Relaxed structures from a DFT study of β-Ga2O3 (C2/m) with Y on 1.67% of the Ga sites (6.3×10²⁰ cm⁻³); periodic array of neutral dopants, site beside 6 O, at the undoped r2SCAN lattice

They can include metastable forms, forms that only their symmetry keeps from distorting, and reference structures, such as a clean host or a free molecule. Many lattices were held, and may come from another functional.

A doped cell (59 Ga, 90 O and 1 Y atoms), relaxed in r2SCAN on the undoped crystal's lattice:
150
Lattice="7.5168 7.5993 -5.6385 7.5168 -7.5993 -5.6385 -10.8679 0 -5.6456" pbc="T T T"
Ga 4.859 -0.002 -15.251
O 1.583 -0.004 -14.712
O 5.334 -0.007 -13.484
Ga 2.057 3.033 -12.952
Ga 2.059 -3.037 -12.942
Ga 2.059 -0.003 -12.942
O 3.063 -1.52 -12.671
O 9.2 -0.007 -12.662
O 3.054 1.515 -12.663
Ga -1.138 -3.033 -12.326
Ga 4.964 -1.52 -12.323
Ga -1.138 -0.006 -12.326
Ga 11.109 -0.003 -12.337
Ga 4.963 1.513 -12.33
Ga -1.126 3.016 -12.311
O 0.741 -3.036 -11.626
O 6.867 -1.52 -11.638
O 0.741 -0.004 -11.626
O 12.988 -0.002 -11.605
O 6.871 1.489 -11.637
O 0.743 3.028 -11.621
O -1.31 -4.552 -10.922
O 4.804 -3.031 -10.936
O -1.311 -1.52 -10.929
O 10.94 -1.52 -10.942
O 4.804 -0.009 -10.936
O -1.31 1.512 -10.922
O 10.941 1.515 -10.924
O 4.795 3.012 -10.935
O -1.333 4.57 -10.93
Ga 0.574 -4.556 -10.224
Ga 6.707 -3.016 -10.247
Ga 0.573 -1.52 -10.23
Ga 12.815 -1.52 -10.219
Ga 6.707 -0.024 -10.247
Ga 0.574 1.516 -10.224
Ga 12.814 1.519 -10.224
Ga 6.707 2.962 -10.243
Ga 0.552 4.555 -10.235
O -3.661 -6.087 -9.903
O 2.477 -4.554 -9.896
O -3.636 -3.038 -9.911
O 8.618 -3.032 -9.906
O 2.478 -1.52 -9.902
O -3.636 -0.002 -9.911
O 8.618 -0.007 -9.906
O 2.477 1.515 -9.896
O -3.661 3.048 -9.903
O 8.634 3.05 -9.879
O 2.45 4.533 -9.898
O -3.649 6.079 -9.949
Ga 3.482 -6.073 -9.615
Ga -2.654 -4.57 -9.63
Ga 3.48 -3.037 -9.621
Ga -2.635 -1.52 -9.616
Ga 9.622 -1.52 -9.616
Ga 3.48 -0.002 -9.621
Ga -2.654 1.531 -9.63
Ga 9.613 1.511 -9.611
Ga 3.482 3.033 -9.615
Ga -2.657 4.562 -9.613
Ga 3.393 6.079 -9.638
O 0.186 -6.077 -9.072
O -5.934 -4.553 -9.09
O 6.349 -4.502 -9.078
O 0.206 -3.037 -9.076
O -5.929 -1.52 -9.098
O 6.336 -1.52 -9.08
O 0.206 -0.002 -9.076
O -5.934 1.513 -9.09
O 6.349 1.462 -9.078
O 0.186 3.037 -9.072
O -5.934 4.563 -9.074
O 0.202 6.079 -9.078
O 6.252 4.307 -8.947
O -2.205 -4.578 -7.857
O -2.205 1.538 -7.857
O 3.965 6.079 -7.879
O 3.925 -6.074 -7.837
O 10.104 -4.548 -7.84
O 3.951 -3.034 -7.849
O -2.162 -1.52 -7.843
O 10.101 -1.52 -7.843
O 3.951 -0.005 -7.849
O 10.104 1.508 -7.84
O 3.925 3.035 -7.837
O 10.129 4.537 -7.799
O -2.183 4.567 -7.845
Ga 0.691 -6.082 -7.307
Ga 6.828 -4.546 -7.311
Ga 0.682 -3.057 -7.307
Ga -5.456 -1.52 -7.318
Ga 6.823 -1.52 -7.313
Ga 0.682 0.017 -7.307
Ga -5.46 1.527 -7.314
Ga 6.828 1.506 -7.311
Ga 0.691 3.043 -7.307
Ga 0.68 6.079 -7.308
Ga 6.824 4.494 -7.223
O 7.79 6.079 -7.144
O 7.848 -6.04 -6.966
O 1.69 -4.566 -7.014
O -4.466 -3.048 -7.047
O 7.828 -3.031 -7.015
O 1.658 -1.52 -6.994
O -4.466 0.008 -7.047
O 7.828 -0.009 -7.015
O 1.69 1.527 -7.014
O -4.462 3.045 -7.024
O 7.848 3 -6.966
O 1.683 4.566 -7.023
Ga 3.601 -4.56 -6.691
Ga -2.56 -3.055 -6.704
Ga -8.666 -1.52 -6.694
Ga 3.588 -1.52 -6.694
Ga -2.56 0.015 -6.704
Ga -8.643 1.543 -6.672
Ga 3.601 1.521 -6.691
Ga -2.554 3.047 -6.692
Ga 3.592 4.562 -6.699
O 5.499 -4.573 -6.003
O -0.669 -3.16 -6.037
O -6.775 -1.52 -5.989
O 5.494 -1.52 -6.005
O -0.669 0.121 -6.037
O -6.773 1.532 -5.982
O 5.499 1.533 -6.003
O -0.645 3.07 -5.998
O 5.471 4.561 -5.966
O -2.847 -1.52 -5.354
O 3.469 -3.064 -5.314
O -8.85 -0.011 -5.291
O 3.469 0.024 -5.314
O -2.721 1.548 -5.297
O 3.424 3.044 -5.286
Ga 5.34 -3.04 -4.614
Ga -6.965 0.005 -4.597
Ga 5.34 0 -4.614
Ga -0.81 1.597 -4.604
Ga 5.297 3.041 -4.586
Y -0.791 -1.52 -4.431
O -5.067 0.027 -4.259
O 1.338 -1.52 -4.221
O 1.117 1.51 -4.241
Ga 2.096 3.049 -3.973
Ga 2.219 -3.086 -3.945
Ga 2.219 0.047 -3.945
O -1.265 0.252 -3.308
O 2.612 0.022 -2.16
Ga -0.693 0.066 -1.585
